[HSE06] BiClO2Zn in #59: calculated minimum direct band gap = 2.85 eV
[r²SCAN+D4] germanium monoselenide in #166: calculated minimum direct band gap = 0.34 eV; vs measured: GeSe (Pnma): smallest direct gap 1.15 eV (single crystal, room-temperature absorption)
[HSE06] PbTaF7 in P-1: calculated minimum direct band gap = 6.58 eV
[r²SCAN+rVV10] AlF6In in #148: calculated minimum direct band gap = 6.33 eV
[HSE06] GaAl3O6 in R3: calculated minimum direct band gap = 6.90 eV; vs measured: GaAl3O6 (alloy, R-3c): band gap 7.88 eV (film, XPS energy-loss onset)
[HSE06] ClNaO4Te2 in #123: calculated minimum direct band gap = 2.50 eV
[HSE06] CuTe2Y in #156: calculated minimum direct band gap = 2.12 eV
[HSE06] CsNaO in #129: calculated minimum direct band gap = 3.10 eV